Computed values

Ti5CN4 (I4/mmm) by PBEsol -> elastic constant C33 627.5 GPa, elastic constant C44 184.1 GPa, Hill-averaged Poisson ratio 0.215, longitudinal acoustic velocity (polycrystalline average) 10.26 km s⁻¹, transverse acoustic velocity vT in polycrystalline form 6.185 km s⁻¹, θD from the mean sound velocity 964.8 K; vs expt.: Ti5CN4 (alloy, Fm-3m): Poisson's ratio 0.212 (298 K, sound velocity)
anticotunnite Li2O(0 0 1) surface, 11.7 Å film by HSE06 -> electron affinity (EA) 0.84 eV
Al1 Ga4 P4 Sb1(0 1 0) surface (Cm, monoclinic), 5.9 Å film by PBEsol -> E_surf 0.83 J/m²
Ga1 Rh1 Ta4 (I422, tetragonal) by PBEsol+DMFT -> largest paramagnetic-state d-shell local moment at long times 0.000 μB, maximum instantaneous local moment of a d shell 1.266 μB, mass enhancement m*/m 1.009
Pd1 Ti1 Zr1 (I4mm, tetragonal) by MACE-MPA-0 (machine-learned potential) -> VRH shear modulus G 36.96 GPa, VRH Young's modulus 100.7 GPa, elastic constant C11 175.9 GPa, elastic constant C12 85.32 GPa, elastic constant C13 109.0 GPa, elastic constant C33 141.2 GPa
Al1 As1 Ga3 P3(0 1 0) surface (Pmm2, orthorhombic), 9.7 Å film by LDA (remark: doubtful: it includes the strain energy of another functional's geometry) -> E_surf 0.95 J/m²
BaAg2InSe4 (I-42m), neutral Ba vacancy, 32-atom cell, from the pure elements by mBEEF (remark: doubtful: it includes the strain energy of another functional's geometry) -> formation energy E_f 6.27 eV
RbLaSe2 (R-3m), (11-20) surface, 17.6 Å film by r2SCAN -> VBM depth below vacuum 4.42 eV
Na1 P2 S6 Sc1 (Fdd2, orthorhombic), Zr_{Sc} defect, 1 in 4 by r2SCAN -> lattice parameter along the a axis 8.242 Å, unit cell dimension b 11.27 Å, lattice parameter c 21.88 Å, average bond length at the dopant site (6 nearest neighbors) 2.621 Å, per-atom volume change ΔV/V0 0.120 %
Co3 Ir4 Ru1(1 1 0) surface (P4/mmm, tetragonal), 3.7 Å film by r²SCAN+SOC -> E_surf 2.70 J/m²
B1 Rh3 Zr1 (Pm-3m, cubic), Ti_{Zr} defect, 12.5% Ti by HSEsol -> theoretical highest occupied to lowest unoccupied eigenvalue gap 0.000 eV
Br2 Fr5 I3(1 1 0) surface (C2/m, monoclinic), 10.1 Å film by HSE06 -> E_surf 0.17 J/m²